DFT results

Compound; Space group; Case; Functional; Remark; Result; experimental value
Ti6Cd2Cu; Fmmm; -; r²SCAN+SOC; -; density of states within about 0.4 eV of the Fermi level 0.788 states/eV per atom; -
AlSiS; R-3m; (0001) biaxial strain, ε = -0.75%; rev-vdW-DF2; -; "energy relative to the unstrained cell 1.130 meV/atom; mean in-plane stress, positive in tension -1.126 GPa"; -
In3BP4; P-4m2; using the Ga3BP4 cell parameters; r2SCAN meta-GGA; -; "mean distance to the nearest neighbour 2.232 Å; mean distance from the In site to its 4 nearest neighbours 2.360 Å"; -
Ge7Si5C2; R3m; -; r2SCAN meta-GGA; -; volume 19 Å³/atom; -
HfPbSi2CGe3; Cm; -; BEEF-vdW; -; energy of formation 0.3 eV/atom; -
W2RuCu; Cmmm; -; r2SCAN meta-GGA; -; "electron-phonon coupling constant λ 0.477; electrons' mean free path at 300 K 7.147 nm"; -
SrZn2F6; P-31m; +2% axial strain in the [1-100] direction; DFT (PBEsol); -; "energy relative to the unstrained cell 1.011 meV/atom; uniaxial stress, positive in tension 1.156 GPa"; -
RbYLuF7; Amm2; using the CsYLuF7 cell parameters; AK13; -; "mean electronic relative permittivity 2.004; long-wavelength refractive index (mean over directions) 1.416"; -
ZrAgIn; F-43m; -; GAM; -; energy of formation 0.4 eV/atom; -
ZrSe2; R-3m; P = 3 GPa; r²SCAN0; -; computed band gap 1.4 eV; ZrSe2 (1T, P-3m1) at ambient pressure: band gap 1.2 eV
Al3As2Sb; Imm2; -; PET-OMat-S (machine-learned potential); -; elastic Debye temperature 342.9 K; -
CsKSb2SSe3; P1; -0.75% biaxial strain in the (001) plane; r2SCAN meta-GGA; without LO-TO splitting; top optical phonon 322 cm-1; -
In2Ga3P5; R3m; -; DFT (PBEsol); -; "elastic constant C13 40.03 GPa; elastic constant C33 155.3 GPa; elastic constant C44 36.28 GPa; Poisson's ratio (Hill average) 0.267; Vickers hardness (empirical estimate) 6.291 GPa; longitudinal speed of sound in a polycrystal 5.429 km/s"; -
Ag2PbSiS2Se2; C2; -; r2SCAN meta-GGA; -; "hole mass (harmonic mean over directions) 0.552 m_e; shear modulus (Hill average) 13.30 GPa; Young's modulus (Hill average) 35.72 GPa; Poisson's ratio (Hill average) 0.343; longitudinal speed of sound in a polycrystal 3.090 km/s"; -
AuAlS2; Ibam; -; rev-vdW-DF2; -; energy of formation -0.8 eV/atom; -
ZrSi2; P6/mmm; -; LDA (VWN); doubtful: it includes the strain energy of another functional's geometry; energy relative to the Cmcm structure 370.6 meV/atom; -
CsRbAu2O4; Amm2; at 3 GPa; r2SCAN meta-GGA; -; volume 20 Å³/atom; -
SnS2; R-3m; -; HSE06+D3(BJ); -; computed smallest direct gap 2.534 eV; SnS2 (P-3m1): smallest direct gap 2.88 eV (optical measurement)
LiAu2BiCl6; R-3; -; r2SCAN meta-GGA; -; "density 5.576 g/cm³; mean distance to the nearest neighbour 2.507 Å; lattice constant a 6.816 Å; lattice constant c 18.26 Å; mean distance from the Au site to its 6 nearest neighbours 3.102 Å"; -
In4PSb3; R3m; -; optB86b-vdW; doubtful: it includes the strain energy of another functional's geometry; energy of formation -0.1 eV/atom; -
Sr4IrRu; P4/mmm; -; BLYP; -; volume 32 Å³/atom; -
NiO; R-3m; -2.25% uniaxial strain along [11-20]; DFT (PBEsol); -; net moment 0.0 μB/atom; -
BaHfSbP; Cm; -; optPBE-vdW; -; "density of states within about 0.4 eV of the Fermi level 0.287 states/eV per atom; energy of mixing from BaHfP2 and BaHfSb2 in the R-3m structure 34.70 meV/atom"; -
Cs4K2Rb2SeS3; Fmm2; -; DFT (PBEsol); -; "shear modulus (Hill average) 5.81 GPa; Young's modulus (Hill average) 15.57 GPa; highest zone-centre vibration of the computed cell 167.1 cm⁻¹; energy of mixing from Cs2KRbS2 and Cs2KRbSe2 in the P-4m2 structure 1.679 meV/atom; Poisson's ratio (Hill average) 0.341; longitudinal speed of sound in a polycrystal 2.713 km/s"; -